CsAgH2I4 (I422) by DFT (LDA) (remark: without LO-TO splitting) → maximum zone-center phonon frequency (no LO-TO splitting) 950 cm^-1
ZrTeHCl (R3m, No. 160) by r²SCAN+D3(BJ) (remark: without LO-TO splitting) → maximum zone-center phonon frequency (no LO-TO splitting) 1144 cm^-1
zinc-blende gallium nitride (F-43m, No. 216), +1.2% (110) biaxial strain by AM05 → theoretical Eg 1.6 eV [experimental value: unstrained GaN (zincblende, F-43m): band gap = 3.3 eV (0 K)]
Al3BPAsSb2 (Amm2) by PET-OMAD-S (machine-learned potential) (remark: without LO-TO splitting) → maximum zone-center phonon frequency (no LO-TO splitting) 523 cm^-1
ScWN3 (Ama2, No. 40) by DFT-PBEsol → hole effective mass (harmonic mean over directions) 0.710 mₑ, G_Hill 65.14 GPa, Young's modulus (Voigt–Reuss–Hill average) 169.4 GPa, ν (Hill average) 0.300, vL (polycrystal) 5.750 km s⁻¹
PdCu2Sn2 (P-6m2, No. 187) by r²SCAN+rVV10 → formation enthalpy -0.1 eV atom⁻¹
CsMgAgS2 (Cmme, No. 67), +1.5% (010) biaxial strain by r²SCAN+D3(BJ)-ATM+SOC → theoretical minimum vertical band gap 2.849 eV
Zr2Fe2Al (Immm, No. 71), uniaxial [100] strain of -1.5% by DFT-r2SCAN → lowest ω_opt(Γ) (< 0 if imaginary) 132.1 cm^-1
Li2MgHgBi2 (P-4m2, No. 115) by DFT-r2SCAN → mass density 6.844 g/cm3, nearest-neighbor distance averaged over all atoms 2.948 Å, cell length a 4.845 Å, unit cell dimension c 6.789 Å, ⟨d⟩ from the Bi site to its 8 NNs 2.958 Å
CdZn3SeTeS2 (Pmm2, No. 25) by GLLB-SC → average electron effective mass 0.14 mₑ
Cu2HgPbTe4 (I-42m) by PET-OMAD-S (machine-learned potential) (remark: without LO-TO splitting) → maximum zone-center phonon frequency (no LO-TO splitting) 181 cm^-1
Ga7NP3As3 (R3m, No. 160) by DFT-PBEsol → formation enthalpy -0.3 eV atom⁻¹
Mg2SeTe (R-3m, No. 166) by DFT-PBEsol → hole effective mass (harmonic mean over directions) 0.298 mₑ, G_Hill 37.67 GPa, Young's modulus (Voigt–Reuss–Hill average) 92.53 GPa, second-order elastic constant C11 106.1 GPa, second-order elastic constant C12 31.35 GPa
BaMgSiSn2 (I-4m2, No. 119) by DFT-PBEsol → theoretical Eg 0.0 eV
Ca2TeO (P4/mmm, No. 123) by DFT-HSE06 → theoretical Eg 2.5 eV
aluminum nitride, uniaxial [0001] strain of -1% by DFT-r2SCAN → average transverse strain 0.201 %
BaZnTe2O7 (Ama2, No. 40), (001) in-plane biaxial strain of -3%, no out-of-plane cell relaxation by DFT-r2SCAN (remark: without LO-TO splitting) → maximum zone-center phonon frequency (no LO-TO splitting) 825 cm^-1
Ga3AlAsSb3 (P3m1, No. 156), uniaxial [11-20] strain of -2% by r²SCAN+SOC → D(E) averaged from about 0.2 eV below to about 0.2 eV above EF 0.019 states/eV per atom, E_strain 3.277 meV/atom, applied uniaxial stress (σ > 0 for tension) -1.936 GPa
Cs2CaCl2I2 (I4/mmm, No. 139), uniaxial [100] strain of -1.5% by DFT-PBEsol → E_strain 0.989 meV/atom, applied uniaxial stress (σ > 0 for tension) -0.548 GPa
Sc3ZnC (Pm-3m) by DFT-r2SCAN → mean atomic volume 18 Å^3/atom
ScHfN2 (R-3m, No. 166) by DFT (LDA) (remark: doubtful: it includes the strain energy of another functional's geometry) → ΔE relative to P4/mmm 6.70 meV/atom
PbF3 (Fm-3m), on the lattice of SnF3 by DD-RSH-CAM → theoretical minimum vertical band gap 4.887 eV
K4CdAs2 (R-3m, No. 166), at 6 GPa by LAK → average electron effective mass 0.29 mₑ
silicon phosphide (R-3m, No. 166), at 4.5 GPa by r²SCAN+D3(BJ) (remark: without LO-TO splitting) → maximum zone-center phonon frequency (no LO-TO splitting) 582 cm^-1 [experimental value: SiP (Cmc21) at ambient pressure: highest zone-centre phonon = 554 cm⁻¹ (polarised Raman)]